Simulation summary

Calculations on B2 HfRu with r2SCAN0 yield a volume of 16.8 Å³ per atom. As measured, it has a volume of 16.77 Å³/atom (diffraction).